DFT results

GGA-PBEsol predicts that YAlN2 in P3m1 has a volumetric mass density of 4.258 g/cm^3, an average nearest-neighbor distance of 1.991 angstrom, an a of 3.448 angstrom, a lattice parameter c of 16.35 angstrom and a ⟨dNN⟩ (Y site, 4-fold coordination) of 2.190 angstrom.
r2SCAN+rVV10 gives YPbPS in P4/mmm a volume per atom of 24.3 Å3/atom.
In experiments on ZnSe (F-43m), the shear modulus is 29.1 GPa and the Young's modulus is 75.4 GPa (polycrystal, ultrasonic pulse-echo overlap). In experiments on ZnSe (zinc blende, F-43m), the Poisson's ratio is 0.28. PBE+D3(BJ) predicts that ZnSe in Fm-3m has an electronic density of states near the Fermi level (within about 0.2 eV) of 0.275 states/eV per atom, a ⟨vF⟩ of 4.989 10⁵ m/s, an isotropic shear modulus μ (Hill approximation) of 39.39 GPa, a Young's modulus (Voigt–Reuss–Hill average) of 101.6 GPa, an energy difference ΔE with respect to the wurtzite phase of 228.8 meV/atom and a Poisson's ratio (Voigt–Reuss–Hill average) of 0.289.
GLLB-SC gives InAl5Sb6 in P31m a harmonic average of the effective mass of holes over crystal directions of 0.217 mₑ.